WC-type MoP, (11-20) surface plane, slab thickness = 9.6 Å by DFT-LDA => mean density of states in a window of roughly ±0.2 eV centred on EF 0.925 states/eV per atom
In3Ga2P2As3 (R3m), (11-20) surface, 4.1 Å film by PET-OMAD-S (machine-learned potential) => surface energy σ 0.53 J m-2
ordered WSe1.5S0.5 (Cm), 2D form, N = 2 layers by PBE+D3(BJ) => hole conductivity effective mass (directional harmonic mean) 1.092 m0
ZrWN2 (P-6m2), (11-20) surface plane, slab thickness = 3.7 Å by DFT (PBE) => electron work function 3.04 eV
ordered Al0.75Ga0.25N (Pm-3m) by DFT (PBEsol) => length of lattice vector a 4.098 Å
Hf2ZrSnSe8 (P1) by PET-MAD-S 1.6 (machine-learned potential) => V/N 23.4 Å^3/atom
ferroelectric orthorhombic HfO2, (100) surface plane, slab thickness = 7.8 Å by HSE06@PBE => theoretical Eg 5.93 eV; vs expt.: bulk HfO2 (amorphous): band gap = 5.7 eV (electron energy loss spectroscopy)
monoclinic AlGaO3 (C2/m) by HSE06@PBE => theoretical lowest direct bandgap 5.017 eV; vs expt.: AlGaO3 (alloy, R-3c): band gap = 6.45 eV (film, XPS energy-loss onset)
Au2In3Sn (R3m), neutral Au_In center (site 1 of 3), 24-atom simulation cell by DFT (PBEsol) => average outward relaxation of the first-neighbor shell around the defect 0.054 Å, largest displacement of a host atom 0.116 Å
beta-Ge3N4, In_Ge center, 1/12 substitution by DFT (PBE) (remark: doubtful) => total spin moment per cell 0.482 μB, maximum spin magnetic moment on a single atom 0.092 μB
Ba4BiP (Cmcm) by DFT-LDA => mean density of states in a window of roughly ±0.4 eV centred on EF 0.617 states/eV per atom
AlB5N6 (Cm), neutral O_i center, 36-atom cell, chemical potentials of the pure elements by DFT (PBE) (remark: doubtful: it includes the strain energy of another functional's geometry) => ΔEf 0.53 eV
In7PAs6 (R3), Pb_In center (site 1 of 3), 1/14 substitution by r2SCAN meta-GGA => length of lattice vector a 11.44 Å, lattice constant c 10.60 Å, average bond length at the dopant site (4 nearest neighbors) 2.781 Å, ΔV/V (per-atom volumes) 1.815 %
BaSi2, (11-20)-oriented slab, ≈10 Å thick, Ba → La substitution at the outermost Ba sites by WC => mean density of states in a window of roughly ±0.2 eV centred on EF 0.451 states/eV per atom
NaMnAs (P4/nmm), Mg substituting for Mn, 1 in 8 by DFT (PBE) => length of lattice vector a 4.149 Å, lattice constant c 7.115 Å, average bond length at the dopant site (4 nearest neighbors) 2.638 Å, ΔV/V (per-atom volumes) 2.127 %
In4AlGaPAs5 (Cm) by DFT (PBEsol) => formation energy from the elements -0.24 eV atom⁻¹
Pb2Ge2Se2STe3 (Cm) by PET-MAD-S 1.6 (machine-learned potential) (remark: doubtful: it relaxed to a cell whose proportions differ from the given one's by over 8%) => highest Γ-point phonon frequency of the simulation cell 327.1 1/cm
ZrTiC2 (R-3m), W substituting for Ti, 25% W by r2SCAN meta-GGA => length of lattice vector a 3.200 Å, lattice constant c 15.67 Å, average bond length at the dopant site (6 nearest neighbors) 2.196 Å, ΔV/V (per-atom volumes) -0.597 %
TiCo6Si5Ge (P-6m2) by DFT (PBEsol) => mean density of states in a window of roughly ±0.4 eV centred on EF 0.652 states/eV per atom, mixing energy relative to TiCo6Ge6 and TiCo6Si6 in the P6/mmm structure 10.66 meV/atom
NaLiTaNbO6 (R3) by SevenNet-0 (machine-learned potential) => θD from the mean sound velocity 349.2 K
NbWO4 (I-4m2), (100) surface, 6.0 Å film by RPBE (remark: doubtful: it includes the strain energy of another functional's geometry) => surface energy σ 1.15 J m-2
CoNiSi4 (R-3m) by DFT (PBEsol) => mean density of states in a window of roughly ±0.4 eV centred on EF 0.191 states/eV per atom
In2Ga4As5N (Cm) by PBE+D3 => formation energy from the elements -0.19 eV atom⁻¹
MgCdZnO3 (P3m1), (11-20) surface, 4.7 Å film by SevenNet-l3i5 (machine-learned potential) => surface energy σ 1.20 J m-2